First-principles data

formula	symmetry	system	theory	remark	result	experiment
nisbite (nickel diantimonide)	-	(010) surface plane, 6.3-Å-thick slab	r²SCAN+rVV10	-	specific surface energy 1.14 J/m²	-
Ta	Im-3m	-	PET-OMat-S (machine-learned potential)	-	modulus of rigidity (Hill average) 34.41 GPa; Hill-averaged Young's modulus 97.26 GPa; elastic modulus C11 226.2 GPa; elastic modulus C12 167.9 GPa; elastic modulus C44 38.41 GPa; Voigt-Reuss-Hill Poisson ratio ν_VRH 0.413	shear modulus = 69 GPa (bcc (A2)), Young's modulus = 185.7 GPa (isotropic), C11 = 266 GPa (single crystal, 298 K, ultrasonic pulse superposition), C12 = 157.4 GPa (single crystal, 300 K), C44 = 81.8 GPa (single crystal, 298 K, adiabatic), Poisson's ratio = 0.35 (annealed)
BaCd2Sb2	P-3m1	(11-20) surface, 7.3 Å film	DFT-PBE	-	ionization potential 3.76 eV	-
GeSiSn2	P3m1	neutral tin vacancy (VSn) (next to 1 Ge and 3 Sn), 32-atom supercell, elemental reference states	PBEsol+D3(BJ)	doubtful: it includes the strain energy of another functional's geometry	E_f 1.10 eV	-
Cs2O3Pb	Cmc21	substitutional antimony impurity at the lead site (SbPb), 1/6 substitution	DFT-PBEsol	doubtful	substitution energy -1.87 eV	-
GeSi5	P-1	substitutional antimony impurity at the germanium site (SbGe), 1/4 substitution	DFT (LDA)	doubtful: it includes the strain energy of another functional's geometry	substitution energy 0.82 eV	-
GaIn3SSe3	P3m1	-	PBE+D3(BJ)	-	unit-cell edge length a 3.915 Å; c-axis length 16.40 Å	-
InSe (indium(II) selenide)	R3m	-	optB88-vdW	-	volume per atom 31.2 Å^3/atom	-
Ba3Nb2O9Sr	P-3m1	substitutional germanium impurity at the niobium site (GeNb), 1/4 substitution	DFT-PBE	-	theoretical max. energy gap near EF 2.845 eV; theoretical energy separation between the highest filled and lowest empty states 0.000 eV	-
P2S3Y4	P-6m2	substitutional iodine impurity at the sulfur site (IS), 1/9 substitution	DFT-PBE	doubtful: it includes the strain energy of another functional's geometry	substitution energy 2.24 eV	-
KF (potassium fluoride)	Fm-3m	(001) surface plane, 21.2-Å-thick slab	PBE+D3	doubtful: it includes the strain energy of another functional's geometry	specific surface energy 0.32 J/m²	-
InNa	Pm-3m	-	DFT-PBE	-	ρ_calc 4.189 g/cm3; average distance from each atom to its closest neighbor 3.286 Å; mean nearest-neighbour (NN) distance of sodium for a coordination number of 8 3.286 Å; mean nearest-neighbour (NN) distance of indium for a coordination number of 8 3.286 Å	InNa (B32, Fd-3m): density = 4.7 g/cm³